Computed values

According to r²SCAN, B33 ZrNi [Cmcm] has a formation energy from the elements of -0.5 eV per atom. As measured, it has a formation enthalpy of -101 kJ/mol, or -0.523 eV per atom (give or take 0.016, by direct synthesis calorimetry).
At the HSE level, Li2MgTiO4 [I-42m] shows a formation energy from the elements of -2.7 eV per atom.
According to r²SCAN, Ta<sub>7</sub>Nb<sub>8</sub>SnC<sub>16</sub> [P-1, No. 2] (NSP calculation) has a formation energy from the elements of -0.5 eV per atom.
At the r2SCAN+rVV10 level, Ge2Te3 [P-31m] shows a formation energy from the elements of 0.0 eV per atom.
According to r²SCAN, Y3Pt [Pnma] has a formation energy from the elements of -0.8 eV per atom.
At the r²SCAN level, Ba4B11O20F [Cmc21] shows a formation energy from the elements of -2.9 eV per atom.
According to r²SCAN, GdCd<sub>3</sub> [P6<sub>3</sub>/mmc, No. 194] has a formation energy from the elements of -0.3 eV per atom.
According to r²SCAN, Ba2PdO3 [Immm] has a formation energy from the elements of -2.2 eV per atom.
At the r²SCAN level, TbTi4N6 [No. 63] shows a formation energy from the elements of -1.8 eV per atom.
At the r²SCAN level, BaBe<sub>2</sub>N<sub>2</sub> [I4/mcm, No. 140] shows a formation energy from the elements of -1.1 eV per atom.
According to rev-vdW-DF2, Sr<sub>2</sub>Bi<sub>2</sub>Te<sub>5</sub> [P-3m1, No. 164] has a formation energy from the elements of -0.9 eV per atom.
At the r²SCAN level, Ag<sub>2</sub>MgSiS<sub>4</sub> [I-42m, No. 121] shows a formation energy from the elements of -0.8 eV per atom.
At the r2SCAN+rVV10 level, Bi4B6O15 [C2/c] shows a formation energy from the elements of -2.2 eV per atom.
At the r2SCAN+rVV10 level, PbGe<sub>3</sub>Se<sub>4</sub> [Pm, No. 6] shows a formation energy from the elements of -0.3 eV per atom.
According to r²SCAN, LiGaMo<sub>2</sub>O<sub>8</sub> [P-1, No. 2] has a formation energy from the elements of -2.2 eV per atom.
At the HSE06+D3 level, Ag<sub>2</sub>CdSiTe<sub>4</sub> [I-42m, No. 121] shows a formation energy from the elements of -0.2 eV per atom.